Computed values

According to r2SCAN, against HSE06's band edges, an interstitial H atom (H$_\text{i}$) in AcVO$_{4}$ in P2$_{1}$/c, #14 has a defect's donor level, below the conduction-band bottom of 1.44 eV, a defect's acceptor level, above the valence-band top of 4.85 eV, a defect's deepest level, from the nearer band edge of 1.44 eV and a formation energy of interstitial H⁺ at the valence-band top, from H2 gas of -2.34 eV.

At the r2SCAN meta-GGA level, HoPt$_{3}$ in Pm$\bar{3}$m, #221 shows a density of 18.36 g/cm³, an energy above competing phases of -103 meV/atom and a states at Fermi level of 0.72 per eV per atom.

According to HSE06 hybrid DFT, RbKMgSiTe2Se2 in Cmm2 has a calculated band gap of 2.62 eV.

In experiments on HfGe2 (Cmcm), the volume is 18.03 Å³/atom (diffraction). At the r2SCAN meta-GGA level, hafnium digermanide in Pmmn, #59 shows a volume of 18.1 Å³/atom.

According to r2SCAN+rVV10, La$_{3}$Os$_{4}$Ir$_{2}$ in P$\bar{3}$m1, #164 has a volume of 19.0 Å³/atom.

At the HSE06 hybrid DFT level, WSi$_{2}$N$_{4}$ in R3m, #160 shows a calculated least direct gap of 3.00 eV and a calculated band gap with spin-orbit coupling of 2.57 eV.

According to r2SCAN+U+rVV10, Bi$_{2}$W$_{3}$O$_{12}$ (0001) in P6$_{3}$, #173 has a surface energy of 0.55 J/m2.

According to r2SCAN meta-GGA, TlV$_{4}$Se$_{4}$S$_{4}$ (001) in Cm, #8 has a surface energy of 0.09 J/m2.

According to DFT-LDA, Ta$_{3}$WSi$_{4}$As$_{4}$ in P4mm, #99 has a net moment of 0.00 μB/atom.

According to r2SCAN meta-GGA, the (01-11) surface of Ti2C in P-3m1 has a surface energy of 2.15 J/m2.

According to DFT (PBEsol), Sc3Cu2ZnN in Fd-3m has an energy of formation of -0.81 eV/atom.

At the G0W0 from HSE06 level, SrCe$_{2}$O$_{4}$ in Fd$\bar{3}$m, #227 (start: HSE06) shows a band gap by G0W0 from HSE06 of 1.85 eV, a least direct gap within one spin by G0W0 from HSE06 of 1.85 eV, a splitting of the conduction edge between the spins by G0W0 from HSE06 of 0.04 eV and a splitting of the valence edge between the spins by G0W0 from HSE06 of 4.21 eV.

According to r2SCAN meta-GGA, the (010) surface of Co4Ni4PtAl in Cmmm has a surface energy of 2.09 J/m2.

According to HSE06 hybrid DFT, LiGaZrSn$_{2}$Ta$_{2}$O$_{13}$ in C222$_{1}$, #20 has a net moment of 0.00 μB/atom.

According to r2SCAN meta-GGA, Ta$_{6}$V$_{8}$Ge$_{3}$C$_{10}$As$_{3}$ in Pm, #6 (remark: the magnetic order is undecided) has a largest atomic moment of 0.28 μB and a size of the spin polarisation at Fermi level of 4 %.

According to RPBE, the (111) surface of NiPt3Si4 in Pm has an adsorption energy of C by RPBE of 2.85 eV, an adsorption energy of O by RPBE of -0.97 eV and an adsorption energy of C less that of O by RPBE of 3.82 eV.